Pd4InGa5 [Cm] by PET-OMat-S (machine-learned potential) → volume 17.6 Å³/atom
AlB2-type PuB2, +1% strain applied along the [0001] axis by DFT-LDA (remark: not the ground state) → volume 10.6 Å³/atom [experiment: unstrained PuB2 (P6/mmm): volume 11.57 Å³/atom (diffraction)]
SnSi7C8 [R3m] by r2SCAN meta-GGA → volume 11.0 Å³/atom
W2IrRh3Al2 [Cmcm] by PET-OMAD-S (machine-learned potential) → volume 13.9 Å³/atom
KCu4S3 [P4/mmm], +2% biaxial strain in the (001) plane by MACE-MPA-0 (machine-learned potential) → volume 18.3 Å³/atom
monoclinic Ca2Ag2GaSn3 [Cm], at 0.5 gigapascals by SevenNet-l3i5 (machine-learned potential) → volume 24.1 Å³/atom
monoclinic TiSi3O8 [P2/m] by DFT (PBEsol) → volume 8.5 Å³/atom
monoclinic C18F12 [C2/c] by r2SCAN+D3(BJ) → volume 11.8 Å³/atom
monoclinic Mg5S2SeTe2 [Cm] by r2SCAN meta-GGA → volume 27.3 Å³/atom
tetragonal Pt2Pd3 [I4/mmm] by MACE-MPA-0 (machine-learned potential) → volume 15.5 Å³/atom
TiPtSi [P-62m] by r2SCAN+rVV10 → volume 14.7 Å³/atom
C14H6Mn2O6 [P-1], at 6 GPa by HSE06+D3 → volume 9.5 Å³/atom [experiment: C14H6Mn2O6 (P-1) at ambient pressure: volume 12.14 Å³/atom (150 K, diffraction)]
beta-InSe, +1% strain applied along the [0001] axis by PET-MAD-S 1.6+D3(BJ) (machine-learned potential) → volume 29.7 Å³/atom
tetragonal Au2Mn [I4/mmm] by DFT (PBEsol) → volume 16.0 Å³/atom
CsCl-type LaIn [Pm-3m] by vdW-DF3-opt2 → volume 30.2 Å³/atom
orthorhombic LaCuAg3Si2 [Amm2], (001) plane strained biaxially by -3% by DFT (PBEsol) → volume 17.2 Å³/atom